## Y2GaAlO6 (space group R3), Hf substituting for Y (site 1 of 2), 1 in 8
DFT (PBEsol) results
calculated largest spacing between adjacent energy levels near the Fermi level: 3.938 eV
calculated occupied-unoccupied gap: 0.145 eV

## In1 P2 S7 Tl1 (space group C2, No. 5)
HSE03 results
remark: doubtful: the step to a band edge, which was taken from another method's bands, may not hold here
calculated largest spacing between adjacent energy levels near the Fermi level: 2.568 eV
calculated occupied-unoccupied gap: 2.568 eV

## B1 N1, sheet
HSE06@PBE results
calculated largest spacing between adjacent energy levels near the Fermi level: 5.716 eV
calculated occupied-unoccupied gap: 5.716 eV

## S1 Se1 Sn1 (space group P1, No. 1)
PBE+D3(BJ) results
calculated largest spacing between adjacent energy levels near the Fermi level: 0.707 eV
calculated occupied-unoccupied gap: 0.707 eV
experiment: S1 Se1 Sn1 (alloy, P-3m1): band gap = 1.59 eV (nanostructure, diffuse reflectance)

## Sc2InGa2N5 (space group R3m), Cd substituting for Ga (site 2 of 2), 1 in 8
DFT (r2SCAN) results
calculated largest spacing between adjacent energy levels near the Fermi level: 1.988 eV
calculated occupied-unoccupied gap: 0.000 eV

## PtPdS4, neutral Pt vacancy in a sheet, 36-atom cell
DFT (PBEsol) results
calculated largest spacing between adjacent energy levels near the Fermi level: 0.572 eV
calculated occupied-unoccupied gap: 0.572 eV

## Hf1 O8 Si1 Ti2 (space group Pm, No. 6), F substituting for O (F_{O}) (site 8 of 8), 12.5% F doping
DFT (r2SCAN) results
calculated largest spacing between adjacent energy levels near the Fermi level: 3.223 eV
calculated occupied-unoccupied gap: 0.000 eV

## ScCdInO4 (scandium cadmium indium oxide) (space group R3m, No. 160)
B3LYP+D3(BJ) results
calculated largest spacing between adjacent energy levels near the Fermi level: 3.031 eV
calculated occupied-unoccupied gap: 3.031 eV

## Ge5 N8 Si1 (space group Pm, No. 6), neutral Ge monovacancy (V_{Ge}) (site 5 of 5), supercell size: 28 atoms
DFT (PBEsol) results
calculated largest spacing between adjacent energy levels near the Fermi level: 1.699 eV
calculated occupied-unoccupied gap: 0.000 eV

## C1 O2 (space group P3121, No. 152), Al substituting for C (Al_{C}), sublattice concentration 1/18
DFT (PBEsol) results
calculated largest spacing between adjacent energy levels near the Fermi level: 6.122 eV
calculated occupied-unoccupied gap: 0.000 eV

## tetragonal SrC2, Ba substituting for Sr (Ba_{Sr}), sublattice concentration 1/8
WC results
calculated largest spacing between adjacent energy levels near the Fermi level: 1.627 eV
calculated occupied-unoccupied gap: 1.627 eV

## MoTe4Br (space group P-1)
HSE06@PBE results
calculated largest spacing between adjacent energy levels near the Fermi level: 1.076 eV
calculated occupied-unoccupied gap: 1.076 eV

## calcite-type FeBO3
DFT (r2SCAN) results
calculated largest spacing between adjacent energy levels near the Fermi level: 1.773 eV
calculated occupied-unoccupied gap: 1.773 eV

## N2 Si1 Sr1 (space group P21/c, No. 14)
DFT (PBEsol) results
calculated largest spacing between adjacent energy levels near the Fermi level: 2.906 eV
calculated occupied-unoccupied gap: 2.906 eV
experiment: optical gap = 4.2 eV (roughly, at an unstated temperature)

## CsYO2 (cesium yttrium oxide) (space group P63/mmc, No. 194), neutral native O interstitial (O_{i}), supercell size: 32 atoms
DFT (PBE) results
calculated largest spacing between adjacent energy levels near the Fermi level: 2.765 eV
calculated occupied-unoccupied gap: 2.765 eV

## GaAlO3 (gallium aluminum oxide) (space group Cm, No. 8)
WC results
calculated largest spacing between adjacent energy levels near the Fermi level: 2.827 eV
calculated occupied-unoccupied gap: 2.827 eV
experiment: GaAlO3 (alloy, R-3c): band gap = 6.45 eV (film, XPS energy-loss onset)

## W2MoS6, neutral Mo-on-W antisite (site 1 of 2) in a sheet, 27-atom cell
HSE06@PBE results
calculated largest spacing between adjacent energy levels near the Fermi level: 2.424 eV
calculated occupied-unoccupied gap: 2.424 eV

## SnSiC2 (space group P3m1)
HSE06@PBE results
calculated largest spacing between adjacent energy levels near the Fermi level: 1.875 eV
calculated occupied-unoccupied gap: 1.875 eV

## SbSI (space group Pnma), Se substituting for S, 1 in 8
DFT (r2SCAN) results
calculated largest spacing between adjacent energy levels near the Fermi level: 1.805 eV
calculated occupied-unoccupied gap: 1.805 eV
experiment: undoped SbSI (paraelectric, Pnma): optical gap = 1.95 eV (300 K, optical absorption edge)

## zinc-blende GeC (space group F-43m), Ga substituting for Ge, 1 in 16
DFT (r2SCAN) results
calculated largest spacing between adjacent energy levels near the Fermi level: 1.903 eV
calculated occupied-unoccupied gap: 0.000 eV

## YAlO3 (space group R-3c), Cd substituting for Al, 12.5% Cd
DFT (PBEsol) results
calculated largest spacing between adjacent energy levels near the Fermi level: 4.452 eV
calculated occupied-unoccupied gap: 0.000 eV

## GaS (gallium sulfide), sheet
PW91 results
calculated largest spacing between adjacent energy levels near the Fermi level: 2.609 eV
calculated occupied-unoccupied gap: 2.609 eV

## cubic SrTiO3 (space group Pm-3m, No. 221)
AM05 results
calculated largest spacing between adjacent energy levels near the Fermi level: 1.857 eV
calculated occupied-unoccupied gap: 1.857 eV
experiment: band gap = 3.26 eV (perovskite)

## NaPt2Se3 (space group P63mc), neutral Se vacancy (site 1 of 2), 24-atom cell
PBE0 results
calculated largest spacing between adjacent energy levels near the Fermi level: 0.875 eV
calculated occupied-unoccupied gap: 0.875 eV

## NbVO5 (niobium vanadium oxide) (space group Cc, No. 9)
DFT (PBE) results
calculated largest spacing between adjacent energy levels near the Fermi level: 2.019 eV
calculated occupied-unoccupied gap: 2.019 eV

## O4 Si1 Sn1 (space group P-421m, No. 113), neutral Sn on the Si site (Sn_{Si}), supercell size: 24 atoms
DFT (PBE) results
calculated largest spacing between adjacent energy levels near the Fermi level: 1.967 eV
calculated occupied-unoccupied gap: 1.967 eV

## S1 Se1 Si1, sheet
DFT (PBE) results
calculated largest spacing between adjacent energy levels near the Fermi level: 0.665 eV
calculated occupied-unoccupied gap: 0.665 eV

## LaYAl2O6 (lanthanum yttrium aluminum oxide) (space group R32, No. 155), neutral Y on the La site (Y_{La}), supercell size: 40 atoms
HSE06@PBE results
calculated largest spacing between adjacent energy levels near the Fermi level: 6.830 eV
calculated occupied-unoccupied gap: 6.830 eV

## LiAgCl2 (lithium silver chloride) (space group Pmn21, No. 31), neutral interstitial H (H_{i}), 32-atom supercell at +0.5% (001) epitaxial strain
hybrid DFT (HSE06) results
calculated largest spacing between adjacent energy levels near the Fermi level: 1.833 eV
calculated occupied-unoccupied gap: 1.326 eV
total spin moment m_s of the cell: 1 μ_B
largest single-site spin moment (m_max): 0.199 μ_B

## Zn2Ga3AlO8 (zinc gallium aluminum oxide) (space group R-3m, No. 166), neutral O monovacancy (V_{O}) (next to 1 Al, 2 Ga and 1 Zn), supercell size: 28 atoms
PBEsol+D3(BJ) results
calculated largest spacing between adjacent energy levels near the Fermi level: 1.567 eV
calculated occupied-unoccupied gap: 1.567 eV

## rhombohedral B4C (space group R-3m, No. 166), neutral B monovacancy (V_{B}) (next to 6 B), supercell size: 60 atoms
HSEsol results
calculated largest spacing between adjacent energy levels near the Fermi level: 0.492 eV
calculated occupied-unoccupied gap: 0.332 eV
total spin moment m_s of the cell: 0.996 μ_B
largest single-site spin moment (m_max): 0.117 μ_B
experiment: undoped B4C (rhombohedral, R-3m): band gap = 2.1 eV (298 K, listed as direct)

## Ge1 In2 O7 Si1 (space group Cm, No. 8), Mg substituting for In (Mg_{In}), 16.7% Mg doping
optB88-vdW results
calculated largest spacing between adjacent energy levels near the Fermi level: 2.438 eV
calculated occupied-unoccupied gap: 0.132 eV